DFT results

Calculations on YCdRbBr6 (space group P312) with DFT (PBEsol) yield a volume of 37 Å³ per atom. With GAM, we obtain for InAg3 (space group P-6m2) a volume of 21 Å³ per atom. In the lab, InAg3 (Pm-3m) shows a volume of 17.79 Å³/atom (diffraction). Calculations on BaMgZn (space group P4/nmm) with DFT (PBEsol) yield a volume of 30 Å³ per atom. With HSE06 hybrid DFT, we obtain for Ga2InN2As (space group P3m1) a volume of 16 Å³ per atom. With MACE-MPA-0 (machine-learned potential), we obtain for Mg2SeTe (space group I-42d) (-1.2% biaxial strain in the (001) plane) a volume of 30 Å³ per atom. With HSE06 hybrid DFT, we obtain for GaOs (space group Pm-3m) a volume of 14 Å³ per atom. With DFT (PBEsol), we obtain for Ta4WMoRu2 (space group Amm2) a volume of 16 Å³ per atom. With DFT (PBEsol), we obtain for CrB-type AlHf (space group Cmcm) a volume of 18 Å³ per atom. Calculations on Ca2SeH2 (space group P-3m1) with PBE0-1/3 yield a volume of 19 Å³ per atom. Calculations on ordered GeS0.2Se0.4Te0.4 (space group I4mm) with r2SCAN meta-GGA yield a volume of 24 Å³ per atom. Calculations on distrontium silicate (Sr2SiO4) (space group I4/mmm) with DFT (PBEsol) yield a volume of 12 Å³ per atom. Calculations on Ag4SnSb (space group P4/mmm) (+1% biaxial strain in the (110) plane) with AM05 yield a volume of 20 Å³ per atom. Calculations on Ba2KAsO5 (space group Immm) with DFT (PBEsol) yield a volume of 16 Å³ per atom. With HISS, we obtain for NbRuCN (space group Amm2) a volume of 10 Å³ per atom. Calculations on Ba2CaO3 (space group Immm) with SevenNet-0 (machine-learned potential) yield a volume of 19 Å³ per atom. Calculations on MgCd3S3Se (space group P3m1) (-2.4% biaxial strain in the (0001) plane) with DFT (PBEsol) yield a volume of 24 Å³ per atom.